wakefieldite-(Nd) (NdO4V) by r²SCAN (remark: 4f levels left out) → calculated band gap 3.38 eV [expt.: optical gap 3.72 eV (at room temperature, by reflectance and optical absorption, on a single crystal)]
rhombohedral CCl2Sc2 (space group R3m) by HSE → calculated band gap 1.57 eV
beta-Ge3N4 (space group P63/m) by HSE → calculated band gap 3.76 eV
tetragonal GeLaTe (space group I4/mmm) by r²SCAN+rVV10 → calculated band gap 0.00 eV
rhombohedral AgO3Ta (space group R-3c) by r²SCAN → calculated band gap 2.34 eV
PbHfSnO6 (space group P42nm) by HSE06+D3 → calculated band gap 3.15 eV
rhombohedral CaSe2Sn (space group R-3m) by r²SCAN+rVV10 → calculated band gap 1.21 eV
Ti5Mn10Al27Pb5 (space group P4mm) by r²SCAN → calculated band gap 0.00 eV